DFT results

Formula, Symmetry, System, Theory, Remark, Result, experimental value
In2N3Sc, "P3m1, #156", -, PET-OMat-S (machine-learned potential), -, volume per atom 15.6 Å³/atom, -
Al2FeSr, "Cmcm, #63", -, SCAN+rVV10, not the ground state, electronic density of states near the Fermi level (within about 0.2 eV) 0.523 states/eV per atom; spin polarization around the Fermi energy -6.89 %; largest single-site spin moment (m_max) 2.338 μ_B, -
BaIrF6, R-3m, +1.5% uniaxial strain along [11-20], SevenNet-0 (machine-learned potential), -, strain energy per atom 0.278 meV/atom; uniaxial stress (tension positive) 0.370 GPa, -
ordered In0.5Ga0.5P0.25Sb0.75, "P3m1, #156", at 6 GPa, rVV10, -, volume per atom 28.1 Å³/atom, -
IrSbTe, "P2_13, #198", +2% biaxial strain in the (111) plane, HSE06, doubtful: two programs disagree under PBEsol, CBM effective mass 0.68 mₑ, -
Na2ScSbTe4, P2/m, -, rMS-RPBEl, -, CBM effective mass 0.19 mₑ, -
ClCrMoS4, "P4/nmm, #129", -, r2SCAN+rVV10, -, lowest ω_opt(Γ) (< 0 if imaginary) -99.33 1/cm, -
BaBiHgNa, "F-43m, #216", -, MS2, doubtful: it includes the strain energy of another functional's geometry, ΔEf -0.61 eV per atom, -
Al4FeSc2Sn2, "I4/mmm, #139", -, revTPSS, -, ΔEf -0.47 eV per atom, -
ordered Zr0.125Ti0.875S, "P-6m2, #187", -, SCAN, doubtful: it includes the strain energy of another functional's geometry, ΔEf -1.68 eV per atom, -
cubic BaPbO3, Pm-3m, -, vdW-DF-C09, -, volume per atom 16.0 Å³/atom, BaPbO3 (C2/m): volume 15.47 Å³/atom (diffraction)
cinnabar (HgS), -, +4.5% shear strain between [1-100] and [11-20], rev-vdW-DF2, -, calculated band gap 1.10 eV, unstrained HgS (P3121): band gap 2.0 eV (red form)
BaIrRhO6, P312, -, PBEsol+DMFT, -, maximum dynamically screened moment of a d shell in the paramagnetic state 0.049 μ_B; maximum instantaneous local moment of a d shell 1.281 μ_B; ratio of the quasiparticle effective mass to the band mass 1.011, -
Mn3AsCl2Br, Pm, -0.5% biaxial strain in the (010) plane, r²SCAN, -, net magnetic moment μ 2.11 μB/atom, -
C2H2N6O4, P21/c, at 3 GPa, r2SCAN+D4, -, calculated Eg^dir 3.306 eV, -
monoclinic benzene (C6H6), "P2_1/c, #14", at 2 GPa, HSE06+D3, -, CBM effective mass 1.13 mₑ, -
Rb2GeBr3Cl2I, Cm, Cm order with 60% unlike pairs, optB88-vdW, -, calculated band gap 0.61 eV, -
NiPt2W3, "P4/mmm, #123", -, LDA, -, lowest ω_opt(Γ) (< 0 if imaginary) 80.68 1/cm, -
SrSnP2O8, C2/m, -, PBEsol, -, ΔEf -2.46 eV per atom, -
C14H26PdO6, "P-1, #2", -, rVV10, doubtful, CBM effective mass 5.72 mₑ, -
MoSe2, "P2_1/m, #11", -, r2SCAN+D3(BJ), -, ΔEf -0.63 eV per atom, "MoSe2 (P63/mmc): formation enthalpy -234.4 kJ/mol (298 K, fluorine combustion calorimetry)"
BiHf4In, "Cmmm, #65", -, PBEsol, -, calculated band gap 0.00 eV, -
Cu4In3Sn3, "P3m1, #156", -, PBEsol, -, R(589 nm) 80.72 %; n(589 nm) 2.015; optical constant k at λ = 589 nm 5.721; n(193 nm) 0.595; optical constant k at λ = 193 nm 1.961, -
CsHTe, "P2_1/m, #11", -, DD-r2SCANH, -, calculated band gap 4.40 eV, -
C26H26F2N2S3, P-1, -, rVV10, -, calculated Eg^dir 1.077 eV, -
Pb4Se2SnTe3, "Imm2, #44", -, PET-OMAD-S (machine-learned potential), -, volume per atom 31.1 Å³/atom, -
Al2CuIrNi, "P3m1, #156", at 3 GPa, TM, -, calculated band gap 0.00 eV, -
Hf3SSe5, "P31m, #157", -, r2SCAN+D3(BJ), -, incompressibility 35 GPa, -
1T-PtSe2, P-3m1, +2.25% biaxial strain in the (0001) plane, r2SCAN+D3(BJ), -, cell parameter a 3.817 angstrom; unit cell dimension c 4.954 angstrom; crystal density 9.378 g/cc; mean nearest-neighbor separation 2.534 angstrom; minimum distance from Se to its nearest neighbors 2.534 angstrom; maximum first-shell Se–neighbour separation r_max 2.534 angstrom, "unstrained PtSe2 (P-3m1): density 9.53 g/cm³; unstrained PtSe2 (trigonal, C6, P-3m1): a = 3.724, c = 5.062 Å"
C4CaO4, "I4_1/amd, #141", -, PBEsol, -, volume per atom 13.5 Å³/atom, -
MgVF6, C2/m, C2/m order with 56% unlike pairs, r²SCAN, -, largest single-site spin moment (m_max) 0.839 μ_B; energy per atom referenced to the C2/m-ordered phase with 100% unlike pairs 80.97 meV/atom, -
Au2MnSc, "P4/mmm, #123", -, PBEsol+SOC, not the ground state, net magnetic moment μ 0.91 μB/atom, -